Cu2HgSnSe4 [I-4] / PET-MAD-S 1.6 (machine-learned potential) / frequency of the lowest Γ-point optical mode (negative values denote imaginary frequencies) 39.88 cm-1
diarsenic trisulfide [Pnma, orthorhombic] / rev-vdW-DF2 / mh* (harmonic average over directions) 0.786 m_0
S1 Se2 [C2, monoclinic] / rev-vdW-DF2 (remark: doubtful: it relaxed to a cell whose proportions differ from the given one's by over 8%) / computed energy gap 0.92 eV
C8H6Se2 [P21/c], on the lattice of C8H6S2 / optB88-vdW / CBM effective mass 2.08 m_0
scandium trifluoride [P63/mmc, hexagonal], on the lattice of YF3 / r2SCAN meta-GGA / computed energy gap 4.62 eV
Ga2 Mg2 S5 [P-3m1, trigonal], -1% biaxial strain in the (0001) plane / BEEF-vdW / strain energy 1.996 meV atom⁻¹ / mean biaxial stress (tension positive) -1.408 GPa
tungsten tetraboride [Immm, orthorhombic], +1.12% shear strain between [100] and [010] / HSE06 hybrid DFT / computed energy gap 0.00 eV
ikunolite (Bi4S3) [R-3m, rhombohedral] / DFT (PBEsol) / average DOS within approximately ±0.2 eV of the Fermi level 0.171 states/eV per atom
S2 Ta1 Te2 W1 [P3m1, trigonal], -1.2% biaxial strain in the (0001) plane / HSE06+D3(BJ) (remark: doubtful: the average over energy may be far from the value at the Fermi level itself, and can even change the other way) / average DOS within approximately ±0.4 eV of the Fermi level 0.397 states/eV per atom
Nb1 Sn1 Te4, ultrathin sheet / DFT (PBEsol) / average DOS within approximately ±0.2 eV of the Fermi level 0.564 states/eV per atom
Al1 K1 O4 Si1 [I-4, tetragonal], -1% biaxial strain in the (001) plane / PET-MAD-S 1.6 (machine-learned potential) / strain energy 1.033 meV atom⁻¹ / mean biaxial stress (tension positive) -1.081 GPa
CuInSnTeSe3 [P1], +2.4% uniaxial strain along [010] / HSE06 hybrid DFT / computed energy gap 1.26 eV
Cd5 Hg2 S1 Te6 [Cm, monoclinic], +2.4% biaxial strain in the (001) plane / Stillinger-Weber (force field) / V/N 33.3 A^3/atom
β-Fe2PO5 [I41/amd] / SCAN+rVV10 (remark: not the ground state) / average DOS within approximately ±0.4 eV of the Fermi level 0.150 states/eV per atom / electron spin polarization in an energy window around EF -99.83 % / maximum spin magnetic moment on a single atom 3.973 Bohr magnetons; vs measured: Fe2PO5 (Pnma): ordered moment = 4.22 μB (for Fe, the larger of two iron sites, at 12.1 K)
N2 Nb1 Ti1 [P4/mmm, tetragonal], -1.6% biaxial strain in the (001) plane / r2SCAN meta-GGA / average DOS within approximately ±0.2 eV of the Fermi level 0.446 states/eV per atom / average vF 7.952 10⁵ m/s / mean biaxial stress (tension positive) -12.02 GPa
I6 Li2 Re1 [P-31m, trigonal] / r2SCAN+rVV10 (remark: not the ground state) / V/N 32.9 A^3/atom